Calculated properties

Bi₂MnTe₄ (manganese bismuth telluride) (space group R-3m, no. 166) by r2SCAN0 → volume per atom 33 Å3/atom [expt.: volume = 31.69 Å³/atom (diffraction)]
zinc-blende beryllium selenide (space group F-43m, no. 216) by B3LYP → volume per atom 18 Å3/atom
C15 Rh₂Lu (space group Fd-3m, no. 227) by HSEsol → volume per atom 16 Å3/atom [expt.: volume = 16.99 Å³/atom (diffraction)]
hcp osmium by B3LYP → volume per atom 14 Å3/atom [expt.: volume = 13.98 Å³/atom (diffraction)]
wurtzite-stannite copper cadmium germanium sulfide by OFR2 → volume per atom 19 Å3/atom [expt.: volume = 19.85 Å³/atom (diffraction)]
β-sodium ferrite by revPBE → volume per atom 14 Å3/atom [expt.: volume = 13.60 Å³/atom (diffraction)]
K3Cr2P3S12 (space group P21/c) by PBE (remark: it relaxed far from the starting structure) → volume per atom 29 Å3/atom [expt.: volume = 25.68 Å³/atom (diffraction)]
C15 CaAl2 (space group Fd-3m) by PET-MAD (a learned potential that was trained on r2SCAN), at its own relaxed structure and not DFT's → volume per atom 21 Å3/atom [expt.: volume = 21.49 Å³/atom (diffraction)]
zircon-type neodymium vanadate by AM05 → volume per atom 14 Å3/atom [expt.: volume = 14.39 Å³/atom (diffraction)]
C15b Ni₅Zr by rVV10 → volume per atom 13 Å3/atom
Al₂Fe₃Si₄ (space group Cmcm, no. 63) by vdW-DF2 → volume per atom 13 Å3/atom [expt.: volume = 12.81 Å³/atom (293 K, diffraction)]
rutile ruthenium dioxide by BLYP → volume per atom 11 Å3/atom [expt.: volume = 10.46 Å³/atom (diffraction)]
NiBa₃Sb₂O₉ (space group P6₃mc, no. 186) by PBEsol → volume per atom 14 Å3/atom [expt.: volume = 14.15 Å³/atom (diffraction)]
γ-silver iodide by r2SCANh → volume per atom 36 Å3/atom [expt.: volume = 34.31 Å³/atom (diffraction)]
SnVRh₂ (space group I4/mmm, no. 139) by optB86b-vdW → volume per atom 15 Å3/atom [expt.: volume = 15.04 Å³/atom (diffraction)]
cristobalite-type BPO4 (space group I-4) by RPBE → volume per atom 11 Å3/atom [expt.: volume = 10.38 Å³/atom (diffraction)]
KOH (potassium hydroxide) (space group P2₁/c, no. 14) by revPBE → volume per atom 22 Å3/atom [expt.: volume = 14.04 Å³/atom (diffraction)]
orthorhombic lithium gallium selenide by revPBE+D3 → volume per atom 22 Å3/atom [expt.: volume = 22.98 Å³/atom (diffraction)]
CsCl-type RhGd by PBE+D3 → volume per atom 20 Å3/atom [expt.: volume = 20.27 Å³/atom (diffraction)]
GdSi (gadolinium monosilicide) (space group Pnma, no. 62) by BEEF-vdW → volume per atom 22 Å3/atom [expt.: volume = 22.12 Å³/atom (diffraction)]
wolframite-type magnesium molybdate (space group P2/c, no. 13) by B3LYP → volume per atom 11 Å3/atom [expt.: MgMoO4 (C2/m): volume = 13.23 Å³/atom (293 K, diffraction)]
filled skutterudite Os₄EuSb₁₂ by BLYP → volume per atom 26 Å3/atom
monoclinic MoO2 (space group P21/c) by r2SCAN → volume per atom 11 Å3/atom [expt.: volume = 10.83 Å³/atom (diffraction)]
gupeiite (triiron silicide) by LAK → volume per atom 12 Å3/atom [expt.: volume = 11.24 Å³/atom (diffraction)]